Simulation summary

Sn2SbVO6 (Pmm2), on the lattice of Sn2SbNbO6 by LDA => N(E) within ~0.2 eV of E<sub>F</sub> 0.307 states/eV per atom, spin polarisation in the vicinity of the Fermi level 57.19 %, maximum site-projected spin moment 0.512 Bohr magnetons
RbKLa<sub>2</sub>Te<sub>4</sub> (C2/m), +1.5% [001] uniaxial strain, lateral dimensions fixed by PBE => average nearest-neighbor distance 3.361 Å, shortest center-to-vertex distance in the K coordination polyhedron 3.645 Å, distance from K to its farthest first-shell neighbor 3.697 Å
zinc-blende GaAs (F-43m), -0.8% biaxial strain in the (001) plane by PW91 => mean atomic volume 23.9 A^3/atom [experimental value: unstrained GaAs (F-43m): volume 22.59 Å³/atom (diffraction)]
Mg<sub>2</sub>SnGeO<sub>6</sub> (R3), +1% biaxial strain parallel to (11-20) by MACE-MPA-0 (machine-learned potential) => mean atomic volume 10.8 A^3/atom
Li3N (P6/mmm), -1% biaxial strain in the (0001) plane by PBEsol => mean atomic volume 10.6 A^3/atom [experimental value: unstrained Li3N (P6/mmm): volume 11.36 Å³/atom (diffraction)]
Ru3Ni (Immm), at 3 GPa by vdW-DF-cx => N(E) within ~0.2 eV of E<sub>F</sub> 1.134 states/eV per atom, average band velocity magnitude at E<sub>F</sub> 3.426 10⁵ m/s
YSc<sub>2</sub>N<sub>3</sub> (Immm), +1% [100] uniaxial strain, lateral dimensions fixed by r2SCAN => lowest optical-branch frequency at the BZ center (negative for an imaginary mode) 139.3 cm-1
Fe2Pd4GeSi (P4/mmm) by LDA (remark: not the ground state) => ρ<sub>calc</sub> 10.11 g cm⁻³, average nearest-neighbor distance 2.616 Å, unit-cell parameter a 3.778 Å, c-axis lattice parameter 7.342 Å, average Pd-site bond length (12 nearest neighbors) 2.646 Å
BST50 (Pmm2), +0.75% [100] uniaxial strain by vdW-DF-cx (remark: doubtful) => hole conductivity effective mass (directional harmonic mean) 1.148 m₀
nickel oxide, two-dimensional (2D) nanosheet, +0.75% in-plane biaxial strain by LDA => net magnetic moment μ 0.41 μB per atom
ZrSi5C2Ge4 (Cm) by PET-OMat-S (machine-learned potential) => bulk elastic modulus 88 GPa
CsNaMnO<sub>2</sub> (Cccm) by PBE+U => computed band gap on the k-point mesh, which may exceed the true gap (0 if below 0.1 eV) 1.79 eV